Computed values

[DFT-LDA] PtSSe, two-dimensional (2D) nanosheet, two monolayers stacked with a 180° twist, selenium above selenium (remark: doubtful): electron affinity χ = 5.4 eV
[PBE+D3(BJ)] Cd4S2TeSe (P-4m2), 1 + 1 superlattice: calculated bandgap = 0.5 eV
[r2SCAN meta-GGA] CrFe (Pm-3m), 1 + 1 superlattice (remark: doubtful): density of states N(E) averaged over approximately E_F ± 0.4 eV = 0.597 states/eV per atom, spin polarization near E_F = 44.77 %, largest local magnetic moment (spin contribution) = 2.901 μ_B
[PET-OMAD-S (machine-learned potential)] CsRbSn2Br6 (P4/mmm), 2/2 superlattice: atomic volume = 38 Å³ per atom
[rev-vdW-DF2] SnPtSe4 (C2/m): unit cell dimension a = 12.99 Å, b = 3.825 Å, c = 6.601 Å, density = 7.316 g cm⁻³, average nearest-neighbor distance = 2.574 Å, angle between the a and c axes of the conventional cell = 119.3 deg
[DFT-LDA] AlInMnNi (P4mm), 1/1 superlattice: magnetization M = 0.7 Bohr magnetons per atom
[PBE+D3(BJ)] WS2 (P6_3/mmc): atomic volume = 17 Å³ per atom [measured: volume 17.68 Å³/atom (diffraction)]
[DFT (PBEsol)] ThNBr (P4/nmm) (remark: doubtful: it relaxed to a cell whose proportions differ from the given one's by over 8%): incompressibility = 59 GPa
[LDA (VWN)] TiVCo4Sn2 (P4/mmm), 1/1 superlattice: largest local magnetic moment (spin contribution) = 0.903 μ_B
[LAK] 3R-MoSSe: directionally averaged hole effective mass (harmonic mean) = 0.718 m_0
[PBE+D3(BJ)] ZrS2, two-dimensional (2D) nanosheet, double layer, interlayer rotation 180°, S over a subsurface S site: interlayer binding energy E_b of the two sheets = 0.364 J m-2
[PET-OMat-S+D3(BJ) (machine-learned potential)] PtS2, sheet, two layers, turned 180°, S over S: interlayer binding energy E_b of the two sheets = 0.255 J m-2
[MACE-MPA-0 (machine-learned potential)] MgSO (R3m): atomic volume = 14 Å³ per atom
[r²SCAN+D3(BJ)] Sn4S3Se4Te (P3m1): calculated bandgap = 0.0 eV
[PBE+D3(BJ)] GaSe, sheet, two layers, turned 180°, Se over Se: calculated bandgap = 1.7 eV
[DFT (PBE)] Cs2Na2TeS (P21/m), 2 + 2 superlattice: atomic volume = 36 Å³ per atom